| Compound | Space group | experimental value | Functional | Result |
|---|---|---|---|---|
| HLiN2O6 | C2/c | - | HSE06 | calculated E_gap 5.20 eV |
| CNS2V4 | P-3m1 | - | r²SCAN | V 3d PDOS per atom integrated over occupied states 3.7; occupied V 3d band centre relative to EF -2.74 eV; C 2p PDOS per atom integrated over occupied states 3.3; occupied C 2p band centre relative to EF -4.59 eV; N 2p PDOS per atom integrated over occupied states 4.2; occupied N 2p band centre relative to EF -5.59 eV |
| Cl4CoCu2 | I-42m | - | r2SCAN+U | Cu 3d PDOS per atom integrated over occupied states 9.8; Cu 3d-band center vs. VBM (occupied states) -0.75 eV; Co 3d PDOS per atom integrated over occupied states 7.3; Co 3d-band center vs. VBM (occupied states) -4.59 eV; Cl 3p PDOS per atom integrated over occupied states 5.6; Cl 3p-band center vs. VBM (occupied states) -4.61 eV |
| Cu2MgPtSc4 | R-3m | - | r²SCAN | calculated energy gap including spin-orbit interaction 0.00 eV |
| CaF10Ti2 | C2 | - | HSE06 | calculated minimum vertical gap between the valence and conduction bands 6.57 eV; calculated energy gap including spin-orbit interaction 6.54 eV |
| SrIrCuSi2 | I-4m2 | - | r²SCAN | volume 17.6 A^3/atom |
| sodium phosphide | P6_3cm | - | r²SCAN | electron mass m* in the basal (ab) plane 0.16 mₑ; electron effective mass along [001] 0.14 mₑ |
| lutetium tantalate | P2_1/c | - | r²SCAN | calculated E_gap 4.20 eV |
| MAX-phase CGaMn2 | - | CGaMn2 (P63/mmc): ordered moment 1.51 μB (film, 150 nm, for Mn, 300 K, neutron diffraction) | r²SCAN | largest sphere-integrated spin magnetic moment 2.38 μ_B; average spin splitting in the highest 1 eV of occupied states 0.035 eV; mean spin-splitting energy over the first 1 eV of the unoccupied bands 0.024 eV; largest transport spin polarization 0.0 %; altermagnetic stabilisation energy, min E_other − min EAM 12 meV per magnetic atom |
| ordered CuTe0.5S1.5 | Cc | - | r²SCAN | volume 20.2 A^3/atom |
| Co5Rh2 | C2/c | - | r²SCAN | density of states at the Fermi energy 0.81 per eV per atom |
| BrIPd | P2_1/c | - | r2SCAN+rVV10 | iodine electric field gradient (Vzz) -66.3 ×10²¹ V/m²; EFG asymmetry parameter η at the I site 0.45; magnitude of CQ(I) 1104 MHz; highest ν_NQR(I) 319 MHz; bromine electric field gradient (Vzz) -36.0 ×10²¹ V/m²; EFG asymmetry parameter η at the Br site 0.25 |